{"compound": "Li3La3As4", "space_group": "I-43d", "system": "(310) surface", "method": "r2SCAN", "E_surf [J m-2]": 0.6}
{"compound": "CdBr2 (cadmium bromide)", "space_group": "#205", "method": "r²SCAN+rVV10", "B0 [GPa]": 50}
{"compound": "PbMg2O4", "space_group": "#74", "method": "HSEsol", "magnetic moment per atom [μ_B/atom]": 0.0}
{"compound": "Ti6CrFe5N2", "space_group": "#74", "method": "r2SCAN", "density ρ [g/cc]": 6.23, "formation energy with respect to competing phases [meV per atom]": 50, "E_coh per atom [eV per atom]": 5.28, "total density of states (TDOS) at EF [per eV per atom]": 0.37}
{"compound": "BaAuP", "space_group": "P63/mmc", "system": "(10-12) surface", "method": "r²SCAN+rVV10", "electron work function [eV]": 2.9}
{"compound": "Y2Th2Cr8Al5GeC6", "space_group": "#38", "method": "r2SCAN", "B0 [GPa]": 122}
{"compound": "Ti3N", "space_group": "P42/mnm", "method": "r2SCAN", "formation energy with respect to competing phases [meV per atom]": 0, "total density of states (TDOS) at EF [per eV per atom]": 0.22}
{"compound": "Y3NiHfN5", "space_group": "#12", "method": "r2SCAN", "ΔHf [eV per atom]": -1.6}
{"compound": "quaternary Heusler TaFeCoAl", "method": "r2SCAN", "density ρ [g/cc]": 10.29, "formation energy with respect to competing phases [meV per atom]": 15, "E_coh per atom [eV per atom]": 5.61, "total density of states (TDOS) at EF [per eV per atom]": 0.26}
{"compound": "BeAl2O4 (beryllium aluminate)", "space_group": "#227", "system": "(100) face", "method": "r2SCAN", "E_surf [J m-2]": 1.7}
{"compound": "W4Tc", "space_group": "#139", "method": "r2SCAN", "density ρ [g/cc]": 17.72, "E_coh per atom [eV per atom]": 7.58, "total density of states (TDOS) at EF [per eV per atom]": 0.755}
{"compound": "CuFe2O2F4", "space_group": "#136", "method": "r²SCAN+U+rVV10", "highest magnetic moment on any atom [μ_B]": 3.94, "magnetization [T]": 0.00, "energy by which FM order is favored over the best competing order [meV per magnetic atom]": -92}
{"compound": "MgCoSiO4", "space_group": "#62", "method": "r²SCAN+U", "magnetic moment per atom [μ_B/atom]": 0.0}
{"compound": "Mg2Pd6Ag", "space_group": "P42/mnm", "method": "r2SCAN", "mean atomic volume [Å³/atom]": 15}
{"compound": "tetragonal lanthanum dicarbide", "method": "r2SCAN", "mean atomic volume [Å³/atom]": 17, "measured": "volume 16.95 Å³/atom (diffraction)"}
{"compound": "Th2TiNbSb2", "space_group": "#71", "method": "r2SCAN", "magnetic moment per atom [μ_B/atom]": 0.0}
{"compound": "MgIrZn2", "space_group": "Fm-3m", "method": "r2SCAN", "shear modulus of elasticity [GPa]": 37, "Young's modulus of elasticity [GPa]": 102}
{"compound": "KMoAsS", "space_group": "R3m", "method": "r²SCAN+rVV10", "magnetic moment per atom [μ_B/atom]": 0.0}
{"compound": "Pt2TiSiS6", "space_group": "#12", "method": "r²SCAN+rVV10", "ΔHf [eV per atom]": -0.7}
{"compound": "Rb2ThIrO6", "space_group": "R3", "method": "r2SCAN", "remark": "the magnetic order is undecided", "highest magnetic moment on any atom [μ_B]": 1.15, "magnetization [T]": 0.00}
{"compound": "Bi4Se5", "space_group": "C2/m", "method": "r²SCAN+rVV10", "density ρ [g/cc]": 7.54, "formation energy with respect to competing phases [meV per atom]": 162, "E_coh per atom [eV per atom]": 2.88, "total density of states (TDOS) at EF [per eV per atom]": 0.18}
{"compound": "chalcopyrite copper aluminum disulfide", "method": "r²SCAN, quasi-harmonic to first order", "αc (300 K, r²SCAN) [×10⁻⁶ K⁻¹]": 4.6}
{"compound": "Ba2Mn2F11", "space_group": "#145", "method": "r²SCAN+U", "remark": "the magnetic order is undecided", "magnetic moment per atom [μ_B/atom]": 0.5}
{"compound": "CuZr2N3", "space_group": "#160", "method": "r2SCAN", "magnetic moment per atom [μ_B/atom]": 0.0}